* InScO₃ (No. 194), (101̄0) surface plane, 6.0 Å thick: LDA (remark: doubtful: it includes the strain energy of another functional's geometry) specific surface energy 1.26 J m-2
* BiCrS₂Br₂ (No. 25), two-dimensional structure, 2 ML: r²SCAN (remark: doubtful: differences from other cells or methods may come from unequal k-meshes, smearings or other settings) density of electronic states g(E) within roughly 0.2 eV on either side of the Fermi level 0.154 states/eV per atom
* TaW (No. 12), (100) surface plane, 16.0 Å thick: r²SCAN density of electronic states g(E) within roughly 0.2 eV on either side of the Fermi level 0.783 states/eV per atom
* MnSb (No. 194): GGA-PBEsol lattice parameter along the a axis 3.991 Å, unit-cell parameter c 5.447 Å, mass density 7.811 g/cm³, ⟨dNN⟩ 2.676 Å, minimum atomic pair distance r_min 2.676 Å [experiment: a = 4.141, c = 5.782 Å (powder XRD), density 6.71 g/cm³ (hexagonal)]
* Ca₂MgP₂O₈ (No. 166): GGA-PBEsol elastic stiffness constant C44 7.44 GPa, frequency of the highest optical mode at Γ in the computed cell 1149 cm-1, Poisson's ratio (Voigt–Reuss–Hill average) 0.400
* quartz-type GeO₂, (0001) surface plane, 5.8 Å thick: PET-OMAD-S (machine-learned potential) specific surface energy 1.71 J m-2
* Pt₃Al (No. 140), Sn substitutional on Al (Sn(Al)), substituted fraction x = 1/8: GGA-PBE substitutional energy 1.48 eV
* Li₄GeO₄ (No. 63): LAK formation energy from the elements -2.20 eV/atom
* AgBiAsI (No. 160), (112̄0) surface plane, 12.5 Å thick: GGA-PBE (remark: doubtful: the cells may differ in a second way, such as a distortion that only some of them made, so their differences needn't come from the stated change) E_vac − E_VBM 4.92 eV
* chalcopyrite LiGaSe₂, (110) surface plane, 4.2 Å thick: r²SCAN E_vac − E_VBM 6.36 eV
* Ba₂LaNbO₆ (No. 12), neutral missing La atom (v(La)), 40-atom host supercell: HSE03 calculated largest energy gap near the Fermi level 2.269 eV, calculated energy separation between the highest filled and lowest empty states 0.090 eV, total magnetization of the cell 3 Bohr magnetons, maximum local spin moment 0.617 Bohr magnetons
* CdHgTe2 (P-4m2), neutral Hg vacancy, 32-atom cell, from the pure elements: GGA-PBE formation enthalpy 1.57 eV
* A-type La₂O₃, neutral missing O atom (v(O)) (6-fold site), 30-site supercell, μ_O at the O-rich limit: GGA-PBE (remark: doubtful: it includes the strain energy of another functional's geometry) formation enthalpy 6.30 eV
* zinc-blende GeC (No. 216): WC calculated E_gap 1.54 eV
* TlF₃ (No. 167): GGA-PBE static dielectric constant 9.1
* ordered GeS₀.₅Se₁.₅, two-dimensional structure: GGA-PBEsol (remark: doubtful) WF 5.56 eV